[r2SCAN meta-GGA] tetragonal BaSc4Au3In (space group P4/nmm, no. 129): mass per unit volume = 7.73 g cm⁻³, E_compound − E_competing phases = 45 meV/atom, crystal binding energy relative to isolated atoms = 4.13 eV/atom, N(E_F) = 0.59 per eV per atom
[GGA-PBE] Pt2In5 (space group Cmcm): magnetization M = 0.00 Bohr magnetons per atom
[r2SCAN meta-GGA] cubic LaMgAl4 (space group F-43m, no. 216): magnetization M = 0.00 Bohr magnetons per atom
[r2SCAN+rVV10] monoclinic BaAsS3 (space group C2/m, no. 12): mass per unit volume = 3.92 g cm⁻³, E_compound − E_competing phases = 69 meV/atom, crystal binding energy relative to isolated atoms = 4.02 eV/atom
[r2SCAN meta-GGA] TaON (space group Pnma), (100) surface: E_surf = 0.87 J/m^2
[r2SCAN meta-GGA] HT-LiCoO2: bulk elastic modulus = 164 GPa [expt.: bulk modulus = 149 GPa (powder, high-pressure X-ray diffraction)]
[r2SCAN+rVV10] ScTi2Sb (space group Cmcm) (remark: the magnetic order is undecided): magnetization M = 0.00 Bohr magnetons per atom
[r2SCAN meta-GGA] rhombohedral RaEuO2 (space group R-3m, no. 166) (remark: the magnetic order is undecided): magnetization M = 1.72 Bohr magnetons per atom
[LDA against the same structure] Na3VO4 (space group Pnma), compare: structure: E − E_ref (LDA, ref: lower-energy structure in the trial report) = 10 meV/atom
[r2SCAN+rVV10] ZnSnS3 (space group Cmc21), (010) surface: IP = 6.70 eV
[r2SCAN meta-GGA] Si: the Si(001) surface with 1 Cl, 1 F and 2 H added, structure e4e2f5: energy relative to the initial configuration = 0.00 eV
[r2SCAN meta-GGA] hexagonal V3B4As (space group P-6m2, no. 187): mass per unit volume = 6.00 g cm⁻³, crystal binding energy relative to isolated atoms = 5.94 eV/atom, N(E_F) = 0.45 per eV per atom